1. AgCuF4(001) surface (space group P2_1/c), thickness t = 11.4 Å: DFT-PBE mean distance to the closest neighbouring atom 1.913 Å, slab thickness between the outermost nuclei 10.40 Å, minimum interatomic distance 1.844 Å
2. Hg2Zn2Se2TeS (space group R3m): DFT-PBE E_form -0.36 eV/atom
3. Na2CuInP2(001) surface (space group P-4m2), thickness t = 7.1 Å: DFT (LDA) E_vac − E_VBM 2.50 eV
4. Sn3Si8Ge (space group P31m): rSCAN calculated HOMO-LUMO energy gap ΔEHL 0.024 eV
5. Au3Cd(111) surface (space group Pm-3m), thickness t = 7.3 Å: PET-MAD-S 1.6 (machine-learned potential) surface energy per unit area 0.77 J/m²
6. rutile-type zinc fluoride, neutral vacant Zn site, supercell size: 24 atoms: DFT-r2SCAN average displacement of first-nearest-neighbor atoms away from the defect site 0.167 Å, largest displacement of a host atom 0.216 Å
7. cubic titanium carbide: DFT-PBEsol cell volume per atom 9.9 Å³ per atom [experiment: volume 10.13 Å³/atom (diffraction)]
8. polar orthorhombic hafnia(010) surface (space group Pca2_1), thickness t = 15.0 Å: WC E_vac − E_VBM 7.09 eV
9. BaClBr(100) surface (space group P4/nmm), thickness t = 4.9 Å: rev-vdW-DF2 E_vac − E_VBM 7.53 eV
10. GaAl2SbAs2(11-20) surface (space group P3m1), thickness t = 6.3 Å: DFT-PBE electron affinity (EA) 4.86 eV
11. MgCd3S4 (space group Amm2), In atom occupying a Cd lattice site (site 2 of 2), doped with 16.7% indium: DFT-PBE calculated largest gap near EF 1.158 eV, calculated HOMO-LUMO energy gap ΔEHL 0.000 eV
12. Ti3MoCo2(110) surface (space group Fmm2), thickness t = 8.6 Å: DFT (LDA) electron work function 4.27 eV
13. BeGeAs2 (space group R3m), Ga atom occupying a Be lattice site, 1 in every 7 substituted: RPBE+D3 (remark: doubtful: it includes the strain energy of another functional's geometry) substitution energy -0.16 eV
14. Ga2InAsSb2(100) surface (space group I-4m2), thickness t = 8.3 Å: PBE+D3 mean density of states in a window of roughly ±0.2 eV centred on EF 0.452 states/eV per atom
15. NbW3Te2S2Se4, nanosheet: DFT (LDA) (remark: doubtful: it includes the strain energy of another functional's geometry) E_form -0.57 eV/atom
16. Na2LiSb (space group P6_3mc): DFT (LDA) hole effective mass (harmonic mean over directions) 0.268 m_0, arithmetic mean of the Voigt and Reuss shear moduli 10.98 GPa, E_Hill 28.03 GPa, highest Gamma-point phonon wavenumber of the calculated cell 345.1 1/cm, ΔH_mix relative to Na3Sb (P63/mmc) and Li3Sb (P63/mmc) 48.52 meV/atom, Poisson's ratio from the Hill-averaged bulk and shear moduli 0.276
17. Cs4MnCoS4 (space group I222): DFT-r2SCAN largest on-site spin moment 4.226 Bohr magnetons
18. NaSn5 (space group P-42_1m), Al atom occupying a Sn lattice site (9-fold site), 1 in every 20 substituted: DFT-PBEsol (remark: doubtful) substitution energy 0.55 eV
19. CaMgSnPBr3 (space group Pmmm): MACE-MPA-0 (machine-learned potential) B0 34 GPa
20. La2MgIn9 (space group P-3m1): PET-OMAD-S (machine-learned potential) transverse sound velocity vt of the polycrystalline aggregate 1.050 km/s, ΘD (elastic) 120.9 K
21. CoIr (space group C2/m): DFT-PBE cell volume per atom 12.8 Å³ per atom
22. TiRuO4(010) surface (space group Cmmm), thickness t = 13.3 Å: revPBE total magnetic moment per atom 0.21 μB per atom
23. hcp Ag (space group P63/mmc), (10-10) surface, 14.9 Å film: DFT-r2SCAN (remark: doubtful: it includes the strain energy of another functional's geometry) surface energy per unit area 0.91 J/m² [experiment: Ag (phase not stated): mean surface energy 1.12 J/m² (at melting point)]
24. IrPtGeSi (space group Pmc2_1), neutral vacant Pt site, supercell size: 32 atoms: DFT-PBEsol mean density of states in a window of roughly ±0.4 eV centred on EF 0.216 states/eV per atom
25. ScAu2(100) surface (space group I4/mmm), thickness t = 3.5 Å: DFT-PBEsol electron work function 4.40 eV
26. Ru2B3 (space group P6_3/mmc), neutral Ru on the B site (6-fold site), supercell size: 40 atoms: DFT (LDA) mean density of states in a window of roughly ±0.4 eV centred on EF 0.365 states/eV per atom
27. α-iron(111) surface, thickness t = 5.6 Å: DFT-PBEsol mean distance to the closest neighbouring atom 2.359 Å, slab thickness between the outermost nuclei 4.666 Å, minimum interatomic distance 2.333 Å
28. Bi4S3Te3(010) surface (space group Cm), thickness t = 4.2 Å: DFT (LDA) (remark: doubtful: it includes the strain energy of another functional's geometry) surface energy per unit area 0.50 J/m²
29. In2GaAlP4 (space group Cm), (010) surface, 4.0 Å film: HSE06@PBE E_vac − E_VBM 6.19 eV
30. Re2Al (space group I4/mmm), Ti atom occupying a Re lattice site, 1 in every 18 substituted: LAK mean density of states in a window of roughly ±0.4 eV centred on EF 0.410 states/eV per atom
31. Ni3Sn4 (space group C2/m), (001) surface, 10.0 Å film: MACE-MPA-0 (machine-learned potential) surface energy per unit area 0.84 J/m²
32. fcc titanium(001) surface, thickness t = 8.2 Å: DFT-PBE mean density of states in a window of roughly ±0.2 eV centred on EF 1.695 states/eV per atom